Calculated properties

| Compound | Space group | System | Functional | Result | experiment |
|---|---|---|---|---|---|
| MoH3F3 | R3m | at 8 GPa | HSE06+D3 | computed smallest direct gap 4.786 eV; hole mass (harmonic mean over directions) 1.527 m_e | - |
| La2PbHfO6 | R3 | on the lattice of La2PbTiO6 | r2SCANh | computed smallest direct gap 4.311 eV; median energy of the optical transitions 8.686 eV | - |
| TiSn₃S₈ | R3̄m, rhombohedral | (112̄0)-plane biaxial strain: -1% | r2SCAN meta-GGA | computed smallest direct gap 0.858 eV | - |
| 2H-GaS | - | - | HSE06+D3 | computed smallest direct gap 2.811 eV; hole mass (harmonic mean over directions) 0.538 m_e | smallest direct gap 2.8 eV (298 K, approximate one-photon absorption edge) |
| MgCN₂ | R3̄m, rhombohedral | (112̄0)-plane biaxial strain: -1% | GGA-PBEsol | computed smallest direct gap 4.450 eV | - |
| S | P3₂21, trigonal | +4.5% biaxial strain parallel to (112̄0), zero out-of-plane strain | evGW@r2SCAN | computed smallest direct gap 4.435 eV | - |
| tetragonal scheelite BiVO₄ | - | uniaxial [001] strain of -3% | HSE06 hybrid DFT | computed smallest direct gap 3.425 eV; hole mass (harmonic mean over directions) 1.025 m_e; energy relative to the unstrained cell 4.781 meV/atom; uniaxial stress, positive in tension -4.055 GPa | - |
| WSSe | R3m, rhombohedral | - | HSE06+D3(BJ) | computed smallest direct gap 2.389 eV | WSSe (alloy, P63/mmc): optical gap 1.77 eV (1 layer, micro-photoluminescence peak) |